Q: What does DFT-r2SCAN give for β-Sn [I4₁/amd] (+4.5% isotropic strain within the (001) plane)?
A: The electronic density of states near the Fermi level (within about 0.2 eV) is 0.488 states/eV per atom, the Fermi velocity averaged over the Fermi surface is 12.95 10⁵ m/s, the intraband plasma frequency ω_p (isotropic average) is 9.061 eV, the unscreened plasma energy in the basal plane is 9.361 eV, the ħω_p,c is 8.429 eV and the product of resistivity and electron mean free path, averaged over directions is 8.453 10⁻¹⁶ Ω m².

Task: estimate the DFT-r2SCAN result for CsCl-type IrAl (remark: doubtful).
Answer: electronic density of states near the Fermi level (within about 0.2 eV) 0.206 states/eV per atom and Fermi velocity averaged over the Fermi surface 4.228 10⁵ m/s

Task: estimate the PW91 result for WMoGe [R3m].
Answer: electronic density of states near the Fermi level (within about 0.2 eV) 0.561 states/eV per atom and Fermi velocity averaged over the Fermi surface 3.561 10⁵ m/s

Q: What does DFT-PBEsol give for AuSn₂ [Fm3̄m]?
A: The electronic density of states near the Fermi level (within about 0.2 eV) is 0.531 states/eV per atom, the Fermi velocity averaged over the Fermi surface is 9.644 10⁵ m/s, the intraband plasma frequency ω_p (isotropic average) is 7.753 eV and the product of resistivity and electron mean free path, averaged over directions is 8.697 10⁻¹⁶ Ω m².

Q: What does PBEsol+D3(BJ) give for B2 SrCd?
A: The electronic density of states near the Fermi level (within about 0.2 eV) is 0.656 states/eV per atom, the Fermi velocity averaged over the Fermi surface is 5.869 10⁵ m/s, the intraband plasma frequency ω_p (isotropic average) is 4.923 eV and the product of resistivity and electron mean free path, averaged over directions is 14.79 10⁻¹⁶ Ω m².

Q: What does DFT-PBEsol give for ordered Sn₀.₂₅Si₀.₇₅ [P4̄m2] (in the unit cell of GeSi₃)?
A: The electronic density of states near the Fermi level (within about 0.2 eV) is 0.032 states/eV per atom.

Task: estimate the DFT-PBEsol result for alpha-Ti [P63/mmc].
Answer: electronic density of states near the Fermi level (within about 0.2 eV) 1.064 states/eV per atom, Fermi velocity averaged over the Fermi surface 2.761 10⁵ m/s, intraband plasma frequency ω_p (isotropic average) 3.945 eV, unscreened plasma energy in the basal plane 3.912 eV, ħω_p,c 4.008 eV and product of resistivity and electron mean free path, averaged over directions 11.36 10⁻¹⁶ Ω m²
As measured, it has a plasma energy of 2.52 eV (Drude fit by eye to infrared optical constants).

Task: estimate the DFT-PBEsol result for TiWIrCu [P4mm].
Answer: electronic density of states near the Fermi level (within about 0.2 eV) 0.713 states/eV per atom, Fermi velocity averaged over the Fermi surface 2.545 10⁵ m/s, intraband plasma frequency ω_p (isotropic average) 3.552 eV, unscreened plasma energy in the basal plane 3.803 eV, ħω_p,c 2.989 eV and product of resistivity and electron mean free path, averaged over directions 12.71 10⁻¹⁶ Ω m²

Task: estimate the DFT-PBEsol result for nickeline (NiAs) [P6₃/mmc] (P = 4 GPa).
Answer: electronic density of states near the Fermi level (within about 0.2 eV) 0.529 states/eV per atom, Fermi velocity averaged over the Fermi surface 5.990 10⁵ m/s, G_VRH 56.60 GPa, Young's modulus E in the Hill approximation 153.1 GPa, stiffness matrix element C11 234.8 GPa and stiffness matrix element C12 155.3 GPa

Task: estimate the DFT-r2SCAN result for hcp Zn (P = 5 GPa).
Answer: electronic density of states near the Fermi level (within about 0.2 eV) 0.164 states/eV per atom, Fermi velocity averaged over the Fermi surface 15.48 10⁵ m/s, intraband plasma frequency ω_p (isotropic average) 9.400 eV, unscreened plasma energy in the basal plane 8.542 eV, ħω_p,c 10.91 eV and product of resistivity and electron mean free path, averaged over directions 9.226 10⁻¹⁶ Ω m²
In the lab, Zn (P63/mmc) at ambient pressure shows a plasma energy of 10 eV and a plasma energy of 10.01 eV.

Task: estimate the DFT-r2SCAN result for B2 PdCu [Pm3̄m] (uniaxial strain ε = -1% along [110]) (remark: doubtful).
Answer: electronic density of states near the Fermi level (within about 0.2 eV) 0.577 states/eV per atom

Task: estimate the DFT-PBE result for bcc Na (P = 2 GPa).
Answer: electronic density of states near the Fermi level (within about 0.2 eV) 0.414 states/eV per atom and Fermi velocity averaged over the Fermi surface 11.11 10⁵ m/s

Q: What does revTPSS give for hcp Ru [P63/mmc]?
A: The electronic density of states near the Fermi level (within about 0.2 eV) is 0.771 states/eV per atom and the Fermi velocity averaged over the Fermi surface is 7.080 10⁵ m/s.

Q: What does DFT-PBE give for α-Hf (+1% isotropic strain within the (0001) plane)?
A: The electronic density of states near the Fermi level (within about 0.2 eV) is 0.766 states/eV per atom, the Fermi velocity averaged over the Fermi surface is 4.092 10⁵ m/s, the strain energy E_s is 2.862 meV per atom and the mean in-plane normal stress in the tension-positive convention is 2.025 GPa.

Task: estimate the DFT-PBEsol result for MoTaW₂ [P4/mmm].
Answer: electronic density of states near the Fermi level (within about 0.2 eV) 0.381 states/eV per atom, Fermi velocity averaged over the Fermi surface 7.882 10⁵ m/s, G_VRH 127.3 GPa, Young's modulus E in the Hill approximation 332.6 GPa, stiffness matrix element C11 450.6 GPa and stiffness matrix element C12 225.1 GPa

Task: estimate the DFT-PBE result for ordered Hf₀.₇₅Ti₀.₂₅N [Pm3̄m].
Answer: electronic density of states near the Fermi level (within about 0.2 eV) 0.368 states/eV per atom

Q: What does DFT-PBEsol give for ZrIn [P4/nmm]?
A: The electronic density of states near the Fermi level (within about 0.2 eV) is 1.248 states/eV per atom, the Fermi velocity averaged over the Fermi surface is 3.182 10⁵ m/s, the intraband plasma frequency ω_p (isotropic average) is 4.716 eV, the unscreened plasma energy in the basal plane is 5.061 eV, the ħω_p,c is 3.934 eV and the product of resistivity and electron mean free path, averaged over directions is 9.036 10⁻¹⁶ Ω m².

Q: What does TPSS give for LaRh₂B₂C [I4/mmm] (in the unit cell of LaNi₂B₂C)?
A: The electronic density of states near the Fermi level (within about 0.2 eV) is 0.328 states/eV per atom.

Task: estimate the DFT (LDA) result for perovskite MgCNi₃ (+1% isotropic strain within the (001) plane).
Answer: electronic density of states near the Fermi level (within about 0.2 eV) 0.873 states/eV per atom

Q: What does AM05 give for bct In (uniaxial strain ε = +1% along [100])?
A: The electronic density of states near the Fermi level (within about 0.2 eV) is 0.441 states/eV per atom, the Fermi velocity averaged over the Fermi surface is 15.29 10⁵ m/s, the intraband plasma frequency ω_p (isotropic average) is 10.83 eV, the product of resistivity and electron mean free path, averaged over directions is 6.910 10⁻¹⁶ Ω m² and the σ_uniaxial (tensile > 0) is -0.161 GPa.
Experiment gives unstrained In (I4/mmm) a plasma energy of 10.9 eV (unrestricted Drude plus two-Lorentz fit).

Q: What does vdW-DF2 give for fcc Pt?
A: The electronic density of states near the Fermi level (within about 0.2 eV) is 2.196 states/eV per atom, the Fermi velocity averaged over the Fermi surface is 3.468 10⁵ m/s, the G_VRH is 31.09 GPa, the Young's modulus E in the Hill approximation is 87.87 GPa, the stiffness matrix element C11 is 192.0 GPa and the stiffness matrix element C12 is 156.8 GPa.
In the lab, Pt (Fm-3m) shows a shear modulus of 61 GPa (fcc), a Young's modulus of 168 GPa (isotropic), a C11 of 347 GPa (cubic, single crystal, 298 K) and a C12 of 251 GPa (cubic, single crystal, 298 K).

Q: What does DFT-PBE give for γ-TiCu [P4/nmm] (at 6 GPa)?
A: The electronic density of states near the Fermi level (within about 0.2 eV) is 0.576 states/eV per atom and the Fermi velocity averaged over the Fermi surface is 3.951 10⁵ m/s.

Q: What does DFT-r2SCAN give for PtGeO₂ [R3̄m]?
A: The electronic density of states near the Fermi level (within about 0.2 eV) is 0.455 states/eV per atom and the Fermi velocity averaged over the Fermi surface is 3.976 10⁵ m/s.

Task: estimate the DFT-r2SCAN result for KSn [Cmcm].
Answer: electronic density of states near the Fermi level (within about 0.2 eV) 0.450 states/eV per atom, intraband plasma frequency ω_p (isotropic average) 2.482 eV and product of resistivity and electron mean free path, averaged over directions 39.80 10⁻¹⁶ Ω m²

Task: estimate the DFT-r2SCAN result for CuY [Pm-3m].
Answer: electronic density of states near the Fermi level (within about 0.2 eV) 0.554 states/eV per atom and Fermi velocity averaged over the Fermi surface 6.265 10⁵ m/s

Task: estimate the DFT-PBE result for ordered Ta₀.₅Nb₀.₅N [Pmm2].
Answer: electronic density of states near the Fermi level (within about 0.2 eV) 0.059 states/eV per atom

Task: estimate the PBE+rVV10L result for Nb₂C [P3̄m1] (P = 6 GPa).
Answer: electronic density of states near the Fermi level (within about 0.2 eV) 0.458 states/eV per atom and Fermi velocity averaged over the Fermi surface 3.121 10⁵ m/s

Task: estimate the DFT-r2SCAN result for VNbCN [Pmm2] (in the unit cell of TaNbCN).
Answer: electronic density of states near the Fermi level (within about 0.2 eV) 0.774 states/eV per atom, Fermi velocity averaged over the Fermi surface 2.419 10⁵ m/s, intraband plasma frequency ω_p (isotropic average) 3.769 eV and product of resistivity and electron mean free path, averaged over directions 10.12 10⁻¹⁶ Ω m²

Q: What does LDA+SOC give for NbRuSi [F4̄3m]?
A: The electronic density of states near the Fermi level (within about 0.2 eV) is 1.192 states/eV per atom and the Fermi velocity averaged over the Fermi surface is 3.162 10⁵ m/s.

Q: What does DFT (LDA) give for InGaNAs [P3m1]?
A: The electronic density of states near the Fermi level (within about 0.2 eV) is 0.341 states/eV per atom.

Task: estimate the DFT (LDA) result for CsCl-type ScRu.
Answer: electronic density of states near the Fermi level (within about 0.2 eV) 0.862 states/eV per atom, Fermi velocity averaged over the Fermi surface 5.477 10⁵ m/s, intraband plasma frequency ω_p (isotropic average) 7.718 eV and product of resistivity and electron mean free path, averaged over directions 6.091 10⁻¹⁶ Ω m²

Q: What does DFT-r2SCAN give for fluorite-type AuGa₂?
A: The electronic density of states near the Fermi level (within about 0.2 eV) is 0.292 states/eV per atom, the Fermi velocity averaged over the Fermi surface is 11.58 10⁵ m/s, the intraband plasma frequency ω_p (isotropic average) is 7.738 eV and the product of resistivity and electron mean free path, averaged over directions is 10.44 10⁻¹⁶ Ω m².